Ti₂Ag (space group I4/mmm), ε_[100] = -0.75%, uniaxial by PBEsol+DMFT → computed band gap 0.00 eV
InAl₃As₂Bi₂ (space group P3m1) by DFT-PBEsol → computed band gap 0.00 eV
Cs₂HfF₄Br₂ (space group C2/m), +3% biaxial (001) strain at constant perpendicular cell length by DFT-PBEsol → computed band gap 4.93 eV
MoAg₄ (space group I4/m), lattice parameters set to MoPd₄ values by DFT-PBEsol → computed band gap 0.00 eV
CsPbCO3F (space group P-6m2) by evGW0@r2SCAN → computed band gap 5.46 eV; vs experiment: optical gap 4.15 eV (at an unstated temperature, by UV-visible diffuse reflectance)
C₆H₈N₂O₂ (space group P2₁/c), biaxially strained by -1% in the (010) plane by HSE06+D3 → computed band gap 3.23 eV
C₄H₃OsO₄P (space group Cc), lattice parameters set to C₄H₃FeO₄P values by HSE06+D3 → computed band gap 4.14 eV
Sn3P4 (space group P-43m), +1.6% biaxial strain in the (111) plane, other dimensions held by mBJ → computed band gap 1.19 eV
Nb₃VAu₂ (space group P1) by DFT-r2SCAN → computed band gap 0.00 eV
AgC₂N₃ (space group Cmcm), ε_[001] = +2%, uniaxial by TPSSh → computed band gap 3.69 eV
Sn2HfS6, sheet, on the lattice of Sn2PtS6 by HSEsol → computed band gap 1.89 eV
MgCd2Zn3S6 (space group P3m1), +2% biaxial strain in the (11-20) plane, other dimensions held by evGW@r2SCAN → computed band gap 2.89 eV
RbNaTa₂O₆ (space group Amm2) by HSE06@PBE → computed band gap 3.93 eV
TiGe3S4Se4 (space group P3m1), at 1 GPa by rev-vdW-DF2 → computed band gap 0.00 eV
rosiaite-type NiSb2O6 (space group P-31m), at 3 GPa by DFT-HSE06 → computed band gap 3.48 eV; vs experiment: NiSb2O6 (tetragonal trirutile, P42/mnm): band gap 3.2 eV (powder, nanostructure, UV-vis absorption)
WAs₂ (space group C2/m) by vdW-DF-C09 → computed band gap 0.00 eV
Zn₆SSeTe₄ (space group Cm) by DFT-HSE06 → computed band gap 2.08 eV
N (space group R3̄c) by LAK → computed band gap 7.93 eV; vs experiment: N2 (Pa-3): optical gap 8.5 eV (film, 6 K, VUV absorption)
C6H4ClN3 (space group P-1), at 1.5 GPa by r2SCAN+D3(BJ) → computed band gap 2.94 eV
CsHgSbCl₆ (space group P312) by DFT-r2SCAN → computed band gap 2.70 eV
NbWMoSe₆ (space group P3m1) by HSEsol+SOC → computed band gap 0.00 eV
GeAs₄STe₆ (space group P3̄m1) by r2SCAN0 → computed band gap 1.02 eV
HfZr2TiO8 (space group C222), -1.5% biaxial strain in the (010) plane by DSH → computed band gap 6.08 eV
Ba₂TiSnO₆ (space group Fm3̄m), -2.25% biaxial (001) strain at constant perpendicular cell length by GLLB-SC → computed band gap 5.64 eV